Task: estimate the DFT-r2SCAN result for Hg2STe (R3m).
Answer: volumetric mass density 7.579 g cm⁻³, mean nearest-neighbour (NN) spacing 2.664 Å, cell parameter a 4.424 Å, lattice parameter c 43.50 Å and average Hg-site bond length (4 nearest neighbors) 2.718 Å

Q: What does HLE16 give for RbIBr6 (R-3m, #166) (remark: doubtful)?
A: The mean high-frequency relative permittivity is 12.52 and the isotropically averaged refractive index n(λ → ∞) is 3.539.

Task: estimate the DFT-HSE06 result for Cu2CdGeTe4 (Ama2, #40).
Answer: calculated electronic band gap 0.0 eV

Q: What does DFT-PBEsol give for Ta2RhAuCo2Cd2 (P-4m2, #115) (+3% biaxial strain in (110), no Poisson relaxation)?
A: The net spin moment is 0.1 Bohr magnetons per atom.

Q: What does DFT-PBEsol give for Co5Al (P4/mmm, #123) (in the Pt5Al lattice)?
A: The electronic density of states near the Fermi level (within about 0.2 eV) is 1.383 states/eV per atom, the spin polarization near the Fermi level is -73.23 % and the highest spin moment of any atom is 1.906 μ_B.

Q: What does DFT-HSE06 give for LaYO3 (R-3, #148) (R-3 chemical order, 56% hetero-pairs) (remark: doubtful: a label or description may not fit the structure that was computed)?
A: The energy relative to the R-3 ordering with 61% unlike pairs is -5.450 meV/atom.

Task: estimate the SCAN+rVV10 result for Ti2TaCu6 (P6/mmm, #191) (under 4.5 GPa).
Answer: V/N 13 Å³ per atom

As measured, AgAlO2 (P63/mmc) has a volume of 11.09 Å³/atom (diffraction).
Q: What does rev-vdW-DF2 give for AgAlO2 (I-42d, #122)?
A: The V/N is 13 Å³ per atom.

Task: estimate the PET-OMat-S (machine-learned potential) result for Ce2AsCl2I (P4mm, #99).
Answer: lowest optical phonon frequency at Γ (imaginary shown as negative) 36.50 cm^-1

Task: estimate the PET-OMat-S (machine-learned potential) result for Ba2Pt4In3Ga (P-4m2, #115).
Answer: ΔE_f -0.7 eV per atom

Task: estimate the HLE16 result for RhSeSO8 (Cm, #8).
Answer: highest spin moment of any atom 0.549 μ_B

Task: estimate the DFT-PBEsol result for Bi2O2Te (I4/mmm, #139).
Answer: V/N 20 Å³ per atom

Task: estimate the GLLB-SC result for C8H26Al2N4 (P-1) (at 4.5 GPa).
Answer: conduction-band effective mass 1.43 mₑ

Task: estimate the DFT-r2SCAN result for Zr4MnPdP2 (Pm, #6) (remark: doubtful: it includes the strain energy of another functional's geometry).
Answer: ΔE_f -0.9 eV per atom

In the lab, unstrained TiCo2Sn (Fm-3m) shows an ordered moment of 1.03 μB (for Co, Moment per Co).
Q: What does DFT (LDA) give for Heusler TiCo2Sn (Fm-3m) (+3% biaxial strain in the (110) plane)?
A: The electronic density of states near the Fermi level (within about 0.2 eV) is 0.903 states/eV per atom, the ⟨v_F⟩ is 1.886 10⁵ m/s, the spin polarization near the Fermi level is -14.57 % and the highest spin moment of any atom is 0.752 μ_B.

Q: What does MACE-MPA-0 (machine-learned potential) give for Rh3ReAs4 (Pm, #6) (remark: without LO-TO splitting)?
A: The maximum zone-center phonon frequency (no LO-TO splitting) is 235 cm^-1.